formula & space group & system & method & theoretical energy band gap [eV] & experiment \\
\hline
AlGaNbTi & Pmmm, No. 47 & - & HISS & 0.00 & - \\
Ge$_3$Sn$_6$C & R3m, No. 160 & - & HSE & 0.00 & - \\
Si$_2$CN$_4$ & Aea2, No. 41 & +1.2% uniaxial strain parallel to [100] & optB88-vdW & 4.45 & - \\
Zn$_2$Ag$_3$Ca & Cmmm, No. 65 & - & HSE & 0.00 & - \\
Cl & P2$_1$/c, No. 14 & at a pressure of 1.5 GPa & HSE12s & 3.82 & - \\
AgBC$_4$N$_4$ & P-43m, No. 215 & -1% uniaxial strain parallel to [001] & DFT-LDA & 4.23 & - \\
CdAl2S4 & I-4 & on the lattice of CdAl2Se4 & DD-r²SCANH & 4.12 & unstrained CdAl2S4 (I-4): band gap 3.82 eV (single crystal, 295 K, transmittance and reflectance) \\
SnSiGe2 & Pmm2 & - & HSEsol & 0.16 & - \\